Simulation summary

modified-fluorite RuO2(110) surface, t_film = 3.4 Å
functional: AM05
density of states within about 0.2 eV of the Fermi level: 0.816 states/eV per atom

AuPdZn2(110) surface (Fm-3m), t_film = 8.8 Å
functional: r2SCAN meta-GGA
remark: doubtful
density of states within about 0.2 eV of the Fermi level: 0.337 states/eV per atom

Fe3Ni2, (110)-oriented film, approx. thickness: 8 Å, orientation: {321} (parent cubic basis)
functional: DFT (PBEsol)
density of states within about 0.2 eV of the Fermi level: 1.088 states/eV per atom
spin polarisation near the Fermi level: -67.54 %
largest spin moment on one atom: 2.769 μB

Fe2PCl (P4mm), 2D sheet, thickness of 2 layers
functional: DFT-LDA
remark: doubtful
density of states within about 0.2 eV of the Fermi level: 0.756 states/eV per atom

Pb3GeSn2(010) surface (Imm2), t_film = 13.9 Å
functional: PBEsol+D3(BJ)
remark: doubtful
density of states within about 0.2 eV of the Fermi level: 0.257 states/eV per atom

rock-salt NbC (Fm-3m), (001) surface, 9.0 Å film
functional: DFT (PBE)
density of states within about 0.2 eV of the Fermi level: 0.408 states/eV per atom

In2AsBi (P4mm), 2D sheet, 1 monolayer
functional: PBEsol+D3
density of states within about 0.2 eV of the Fermi level: 0.280 states/eV per atom

WSi2, (110)-oriented film, around 11 angstroms thick, outermost tungsten swapped out for niobium
functional: DFT (PBE)
density of states within about 0.2 eV of the Fermi level: 0.411 states/eV per atom

PdTe2 (P-3m1), (10-10) surface, 7.0 Å film
functional: optB88-vdW
density of states within about 0.2 eV of the Fermi level: 0.270 states/eV per atom

purple plague (AuAl2) (Fm-3m)
functional: DFT (PBEsol)
density of states within about 0.2 eV of the Fermi level: 0.305 states/eV per atom
mean Fermi velocity: 10.94 10⁵ m/s

WMoN2(100) surface (Imm2), t_film = 4.3 Å
functional: DFT-LDA
density of states within about 0.2 eV of the Fermi level: 0.681 states/eV per atom

HfZrSiGe (Pmn2_1)
functional: AM05
density of states within about 0.2 eV of the Fermi level: 0.216 states/eV per atom

InAl2 (P-3m1), (10-10) surface, 8.0 Å film
functional: DFT (PBE)
density of states within about 0.2 eV of the Fermi level: 0.493 states/eV per atom

LaB5P(110) surface (P4mm), t_film = 5.9 Å
functional: DFT (PBE)
density of states within about 0.2 eV of the Fermi level: 0.351 states/eV per atom

Ni3In2Bi2(001) surface (C2/m), t_film = 10.4 Å
functional: DFT (PBE)
density of states within about 0.2 eV of the Fermi level: 0.673 states/eV per atom

TiO2, (110)-oriented film, around 10 angstroms thick, outermost oxygen swapped out for sulfur
functional: DFT (PBE)
remark: doubtful
density of states within about 0.2 eV of the Fermi level: 0.170 states/eV per atom
spin polarisation near the Fermi level: 31.08 %

TaP(11-20) surface (P-6m2), t_film = 6.6 Å
functional: WC
remark: doubtful
density of states within about 0.2 eV of the Fermi level: 0.505 states/eV per atom

TiCoSi4(010) surface (Amm2), t_film = 6.9 Å
functional: r2SCAN meta-GGA
density of states within about 0.2 eV of the Fermi level: 0.377 states/eV per atom

KIn4(100) surface (I4/mmm), t_film = 7.4 Å
functional: DFT (PBE)
density of states within about 0.2 eV of the Fermi level: 0.621 states/eV per atom

WPt3 (I4/mmm), (100) surface, 5.9 Å film
functional: DFT (PBEsol)
density of states within about 0.2 eV of the Fermi level: 1.010 states/eV per atom

VCrAs2 (Pmc2_1)
functional: WC
density of states within about 0.2 eV of the Fermi level: 0.811 states/eV per atom

TiRuAgAl(110) surface (F-43m), t_film = 4.4 Å
functional: DFT (PBEsol)
density of states within about 0.2 eV of the Fermi level: 0.896 states/eV per atom

Li, (11-20)-oriented film, around 8 angstroms thick, outermost lithium swapped out for yttrium
functional: r2SCAN meta-GGA
density of states within about 0.2 eV of the Fermi level: 1.272 states/eV per atom

Cu2MnSn(100) surface (Ama2), t_film = 4.3 Å
functional: DFT (PBE)
remark: not the ground state
density of states within about 0.2 eV of the Fermi level: 0.549 states/eV per atom
spin polarisation near the Fermi level: -13.81 %
largest spin moment on one atom: 3.832 μB

CsCl-type ScAl(110) surface, t_film = 11.8 Å
functional: WC
density of states within about 0.2 eV of the Fermi level: 0.591 states/eV per atom

L10 CoPt(110) surface, t_film = 9.5 Å
functional: r2SCAN meta-GGA
density of states within about 0.2 eV of the Fermi level: 0.770 states/eV per atom
spin polarisation near the Fermi level: -51.53 %
largest spin moment on one atom: 2.259 μB

Rh2CoNi2Al5 (C2/m)
functional: DFT (PBEsol)
density of states within about 0.2 eV of the Fermi level: 0.459 states/eV per atom

L12 Fe3Pt (Pm-3m)
functional: DFT (PBEsol)
density of states within about 0.2 eV of the Fermi level: 1.155 states/eV per atom
spin polarisation near the Fermi level: -35.28 %
largest spin moment on one atom: 2.520 μB
experiment: ordered moment = 2.7 μB (for Fe)

IrCoCdSi(110) surface (P4mm), t_film = 4.0 Å
functional: DFT-LDA
density of states within about 0.2 eV of the Fermi level: 1.225 states/eV per atom
spin polarisation near the Fermi level: -45.17 %
largest spin moment on one atom: 1.089 μB

B2 CoFe (Pm-3m), (110) surface, 12.1 Å film
functional: DFT-LDA
density of states within about 0.2 eV of the Fermi level: 0.777 states/eV per atom
spin polarisation near the Fermi level: -55.73 %
largest spin moment on one atom: 2.809 μB

W2GeSi3 (Amm2), (010) surface, 6.9 Å film
functional: PW91
density of states within about 0.2 eV of the Fermi level: 0.688 states/eV per atom

FeVSi2 (P21), (100) surface, 4.6 Å film
functional: DFT (PBE)
remark: doubtful
density of states within about 0.2 eV of the Fermi level: 0.795 states/eV per atom